Ca2PN3 (Cmce) by HSE → volume 12.5 Å³ per atom
La2Pd5Ge2 (P4/mmm) by r²SCAN → volume 19.1 Å³ per atom
HfGa (Pnma) by GGA-PBEsol → volume 18.1 Å³ per atom [experiment: HfGa (Pbcm): volume 18.35 Å³/atom (diffraction)]
Rh4ZnAl3 (Pmmm) by r²SCAN → volume 13.2 Å³ per atom